Computed values

According to r2SCAN meta-GGA, Sr2La3Fe2Nb2P2N7 in I4/mmm has a V/N of 16.5 A^3/atom.
At the r²SCAN+U level, CoMn₂O₅ in Imma shows a V/N of 10.6 A^3/atom.
According to HSE06 hybrid DFT, FeO in C2/c has a V/N of 10.2 A^3/atom. Experimentally, FeO (R-3m) has a volume of 10.04 Å³/atom (12 K, diffraction).
According to r2SCAN meta-GGA, Fe₈AlGe₂Si₈ in P4/mmm has a V/N of 11.8 A^3/atom.
According to r2SCAN meta-GGA, Fe₂PdAg in R-3m has a V/N of 14.2 A^3/atom.
At the r2SCAN meta-GGA level, AlTiN in P4/nmm shows a V/N of 11.8 A^3/atom.
At the r2SCAN meta-GGA level, ZnAuF3 in P31m shows a V/N of 13.6 A^3/atom.
According to r²SCAN+rVV10, PdGaS₃ in Pnnm has a V/N of 21.2 A^3/atom.
At the r²SCAN+rVV10 level, CoIr₂S₅ in C2/c shows a V/N of 15.8 A^3/atom.
At the r²SCAN+rVV10 level, PdGaF7 in P-1 shows a V/N of 11.5 A^3/atom.
According to r2SCAN meta-GGA, BaIrTe3 in Cmcm has a V/N of 29.6 A^3/atom.
At the r²SCAN+rVV10 level, Ti₃Nb₃CdGa in R3 shows a V/N of 17.2 A^3/atom.
According to r2SCAN meta-GGA, ZnAl₂S₄ in R3 has a V/N of 27.0 A^3/atom. In experiments on ZnAl2S4 (Fd-3m), the volume is 17.88 Å³/atom (diffraction).
According to r2SCAN meta-GGA, Ba₂SrAl₂N₄ in P2/c has a V/N of 17.1 A^3/atom.
At the r²SCAN+U level, Sr₂YGaO₅ in Cc shows a V/N of 13.7 A^3/atom.
At the HSE06 hybrid DFT level, NaBaTaReO₆ in P4/nmm shows a V/N of 12.7 A^3/atom.
According to r2SCAN meta-GGA, Sc₅PdH₄ in P4/mmm has a V/N of 14.2 A^3/atom.
According to HSE06 hybrid DFT, Bi₆IrO₁₂ in R-3 has a V/N of 14.1 A^3/atom.
According to r²SCANh, Mg₃Mo₂H₁₈ in P-3 has a V/N of 8.0 A^3/atom.
According to r²SCAN+rVV10, TaNbSb2 in C2/m has a V/N of 21.3 A^3/atom.
At the HSE06 hybrid DFT level, Cs2MnS2 in Ibam shows a V/N of 33.5 A^3/atom. As measured, Cs2MnS2 (Ibam) has a volume of 33.54 Å³/atom (diffraction).
According to r2SCAN meta-GGA, LiV₃O₄ in I4₁32 has a V/N of 9.2 A^3/atom.
At the r²SCAN+rVV10 level, LaTiSbS₆ in Pnma shows a V/N of 24.2 A^3/atom.
According to r²SCAN+rVV10, Ag₂CuPO₄ in P2₁/c has a V/N of 12.3 A^3/atom.
At the HSE06 hybrid DFT level, K₂Ag₄CdF₁₆ in P422 shows a V/N of 16.2 A^3/atom.
According to r²SCAN+rVV10, TaNbGe₂As₆ in Cm has a V/N of 20.3 A^3/atom.
According to r2SCAN meta-GGA, AgTiVO₅ in C2/m has a V/N of 12.2 A^3/atom.
According to r2SCAN meta-GGA, Mo₃Al₄B₂ in C2/m has a V/N of 12.7 A^3/atom.
At the r2SCAN meta-GGA level, Ti₂CrSn₄ in Ama2 shows a V/N of 20.8 A^3/atom.
According to r2SCAN meta-GGA, La₂ScN₃ in P1 has a V/N of 16.5 A^3/atom.
At the r²SCAN+rVV10 level, VCu₃P₂ in P4/nmm shows a V/N of 13.6 A^3/atom.
At the r²SCAN+rVV10 level, CPN₃ in P6₃/mmc shows a V/N of 12.8 A^3/atom.